{"compound": "Si2GeO6", "space_group": "C222", "system": "(001) plane strained biaxially by +1%", "method": "HSE06@PBE", "calculated minimum direct energy gap [eV]": 6.443}
{"compound": "Ga4Al2P5Sb", "space_group": "Cm", "system": "(010) plane strained biaxially by -0.8%", "method": "vdW-DF-C09", "calculated minimum direct energy gap [eV]": 0.719}
{"compound": "Ge2SbAlTe5", "space_group": "P3m1", "system": "(0001) plane strained biaxially by -2%", "method": "r2SCAN0", "remark": "doubtful: the step to a band edge, which was taken from another method's bands, may not hold here", "calculated minimum direct energy gap [eV]": 1.263}
{"compound": "willemite-II Si3N4", "space_group": "I-43d", "method": "DFT (PBE)", "calculated minimum direct energy gap [eV]": 4.191, "experiment": "Si3N4 (γ, spinel, Fd-3m): band gap = 5.05 eV"}
{"compound": "Ga3Al3AsP5", "space_group": "P1", "method": "DFT (LDA)", "calculated minimum direct energy gap [eV]": 1.503}
{"compound": "Pb2MgS2Se", "space_group": "P3m1", "method": "DFT (PBE)", "calculated minimum direct energy gap [eV]": 0.771}
{"compound": "HfTi2SiO8", "space_group": "Pmmm", "system": "7.5 GPa", "method": "LAK", "calculated minimum direct energy gap [eV]": 1.799}
{"compound": "Al4GeSiS10", "space_group": "Pmn2_1", "system": "(001) plane strained biaxially by +0.8%", "method": "DFT (PBE)", "calculated minimum direct energy gap [eV]": 2.005}
{"compound": "MgZnS2", "space_group": "Cm", "system": "+2.4% biaxial strain in the (001) plane, other dimensions held", "method": "MS2", "calculated minimum direct energy gap [eV]": 3.034}
{"compound": "ordered Sn0.5Si0.5O2", "space_group": "P2_1", "method": "DFT (r2SCAN)", "calculated minimum direct energy gap [eV]": 3.807}
{"compound": "WMoSe4", "space_group": "P-6m2", "system": "+2.4% biaxial strain in the (0001) plane, other dimensions held", "method": "GFN1-xTB (tight binding)", "calculated minimum direct energy gap [eV]": 1.065, "experiment": "unstrained WMoSe4 (alloy, P63/mmc): smallest direct gap = 1.6 eV (80 K, reflectance)"}
{"compound": "InScNP", "space_group": "P3m1", "system": "+2.25% biaxial strain in the (0001) plane", "method": "hybrid DFT (HSE06)", "calculated minimum direct energy gap [eV]": 2.022}
{"compound": "ordered W0.75Mo0.25O3", "space_group": "I4mm", "method": "DFT (r2SCAN)", "calculated minimum direct energy gap [eV]": 0.698}
{"compound": "ordered Mg0.5Zn0.5O", "space_group": "P3m1", "system": "(0001) plane strained biaxially by -2.25%", "method": "DFT (PBEsol)", "calculated minimum direct energy gap [eV]": 1.698, "experiment": "Mg0.5Zn0.5O (alloy, P63mc): band gap = 4.5 eV (film)"}
{"compound": "In2AlN3", "space_group": "I-4m2", "method": "PBE0@PBE", "calculated minimum direct energy gap [eV]": 2.084}
{"compound": "tetragonal perovskite PbTiO3", "method": "DFT (r2SCAN)", "calculated minimum direct energy gap [eV]": 3.259}